Computed values

formula; space group; method; remark; E_f [eV/atom]; expt.
CsTlClI; #99; DFT (PBEsol); -; -1.35; -
In4Se3S; Cm; MACE-MPA-0+D3(BJ) (machine-learned potential); -; -0.53; -
V3GeN; Cmcm; DFT (r2SCAN); -; -0.80; -
CaMoO4; #88; DFT (PBEsol); doubtful: it includes the strain energy of another functional's geometry; -2.58; formation enthalpy = -1546 kJ/mol (298 K, Kubaschewski's thermochemical tables)